Calculated properties

formula, symmetry, theory, remark, result, measured
ordered Hf0.5Zr0.5O2, P-1, hybrid DFT (HSE06), -, computed minimum direct energy gap 5.47 eV, -
O9Pa2Th2, P-3m1, hybrid DFT (HSE06), -, computed minimum direct energy gap 4.73 eV, -
PrO(NO3), P-62c, hybrid DFT (HSE06), 4f levels left out, computed minimum direct energy gap 3.26 eV, -
ordered CuIn0.5Ga0.5Te2, I-42m, HSEsol, -, computed minimum direct energy gap 0.85 eV; computed E_gap with SO coupling 0.58 eV; theoretical density 6.10 g/cc; E_compound − E_competing phases 4 meV/atom, "CuIn0.5Ga0.5Te2 (alloy, I-42d): band gap = 1.27 eV (film, optical absorption)"
LiZn2Ta2F15, R-3c, hybrid DFT (HSE06), -, computed minimum direct energy gap 6.25 eV; computed E_gap with SO coupling 6.10 eV, -
Ga2Si3O9, P-1, hybrid DFT (HSE06), -, computed minimum direct energy gap 5.80 eV, -
ordered KTa0.5Nb0.5O3, P-1, hybrid DFT (HSE06), -, computed minimum direct energy gap 5.44 eV; computed E_gap with SO coupling 5.43 eV, KTa0.5Nb0.5O3 (alloy): band gap = 3.6 eV
CaMgTe2, I-42d, hybrid DFT (HSE06), -, computed minimum direct energy gap 3.53 eV; computed E_gap with SO coupling 3.29 eV; theoretical density 3.42 g/cc; E_compound − E_competing phases 144 meV/atom, -